First-principles data

With LAK, we obtain for Pb substituting for Li (site 1 of 2) in Li2TaNbO6 in R3 (1 in 8) (remark: doubtful: it includes the strain energy of another functional's geometry) a substitution energy E_sub of 4.75 eV.
Calculations on the (100) tetragonal Sr₂ZrTiO₆ surface in I4/m (5.6 Å thick film) with DFT-PBE yield an ionization energy of 5.34 eV.
Calculations on a nanosheet of α-PbO (1 layer thick) with r2SCAN+rVV10 yield an ionization energy of 4.83 eV.
Calculations on the (010) orthorhombic Zn₂SSe surface in Pmc2₁ (6.8 Å thick film) with PBE0@PBE yield a calculated minimum direct band gap of 3.556 eV.
Calculations on Na5LiC6 in Imm2 with DFT-r2SCAN yield an electron band mass of 0.79 m₀.
Calculations on monoclinic ZrSiO₄ in P2 with DFT-r2SCAN yield a mean atomic volume of 16.8 Å³ per atom. Measurements on ZrSiO4 (I41/amd) find a volume of 10.91 Å³/atom (diffraction).
With DFT-PBE, we obtain for the (010) orthorhombic NiGe surface in Pnma (3.5 Å thick film) a surface formation energy of 1.17 J m⁻².
With DFT-PBEsol, we obtain for a neutral vacant hafnium site in tetragonal Hf₂N₂O in I4/mmm (25 atoms per supercell) (remark: doubtful: the moment doesn't fit the electron count, so bands are partly filled on this k-mesh) a net spin magnetisation per cell of 3.063 Bohr magnetons and a maximum local spin moment of 0.309 Bohr magnetons.
With DFT-r2SCAN, we obtain for a nitrogen-on-oxygen substitution in xenotime YPO₄ in I4₁/amd (1-in-24 replacement) a substitution energy E_sub of 5.27 eV.
With DFT-PBEsol, we obtain for the (010) orthorhombic TaW surface in Cmme (11.5 Å thick film) a surface formation energy of 3.05 J m⁻².
With PBEsol+D3(BJ), we obtain for the (110) beta-GaN surface (8.0 Å thick film) an electron affinity of 4.40 eV. As measured, GaN (wurtzite, P63mc) has an electron affinity of 4.1 eV (298 K).
With PBEsol+D3(BJ), we obtain for monoclinic Pb₂Mg₄I₁₁Br in Pm a calculated electronic band gap of 2.07 eV.
With PET-OMat-S (machine-learned potential), we obtain for the (11-20) surface of GaVC2 in R3m (6.6 Å film) a surface formation energy of 1.67 J m⁻².
With optB86b-vdW, we obtain for Ti3Co3GeSi2 in P-62m a DOS within ~0.4 eV of EF of 0.743 states/eV per atom.
With PBE0@PBE, we obtain for the (100) surface of HInO2 in Pmn21 (5.0 Å film) a calculated electronic band gap of 3.81 eV. Experiment gives HInO2 (Pmn21) an optical gap of 3.7 eV (at an unstated temperature, by diffuse reflectance, on a powder).
Calculations on a neutral Ge vacancy (site 3 of 4) in GeSi3 in P3m1 (48-atom cell) with DFT-r2SCAN yield an average outward relaxation of the first-neighbor shell around the defect of -0.577 angstrom and a maximum host-atom displacement of 1.913 angstrom.
With DFT-PBE, we obtain for a film, in (100) orientation, of Ta₃B₂ (around 9 angstroms thick, outermost tantalum swapped out for niobium) an average nearest-neighbor distance of 2.170 angstrom, a thickness excluding van der Waals radii of 8.088 angstrom and a dNN between a substituted site and the rest of the film of 2.280 angstrom.
With DFT (LDA), we obtain for the (101̄0) NiAs-type SnCu surface in P6₃/mmc (10.7 Å thick film) (remark: doubtful) a DOS within ~0.2 eV of EF of 0.418 states/eV per atom.
Calculations on the (001) MnP-type NiSi surface (11.2 Å thick film) with DFT-PBEsol (remark: doubtful: it includes the strain energy of another functional's geometry) yield a surface formation energy of 2.15 J m⁻².
With DFT-PBEsol, we obtain for the (10-10) surface of FePd in R-3m (6.2 Å film) a DOS within ~0.2 eV of EF of 0.904 states/eV per atom, an electron spin polarization in an energy window around EF of -66.43 % and a maximum local spin moment of 3.020 Bohr magnetons.
With DFT-PBEsol, we obtain for Mg substituting for Na in Na2Ti2Sb2O in I4/mmm (10% Mg) an a-axis lattice constant of 4.098 angstrom, a lattice parameter c of 16.56 angstrom and a relative change in volume per atom of -0.604 %.
Calculations on the (101̄0) rhombohedral MgZnO₂ surface in R3̄m (3.5 Å thick film) with PBE+D3(BJ) yield an ionization energy of 5.47 eV.
With DFT-PBEsol, we obtain for orthorhombic InAlGaAs₃ in C222₁ an electron band mass of 0.04 m₀.
Calculations on the (100) surface of W2Mo3 in C2/m (10.5 Å film) with DFT-PBEsol yield a work function of 4.19 eV.